Calculated properties

PtRh3Y2Si4 in P4/nmm, #129 was studied in r2SCAN, where its volume equals 16.5 Å³ per atom.
TlSe-type thallium indium disulfide was studied in r²SCAN+rVV10, where its volume equals 25.3 Å³ per atom. Experiment gives TlInS2 (P63/mmc) a volume of 23.43 Å³/atom (diffraction).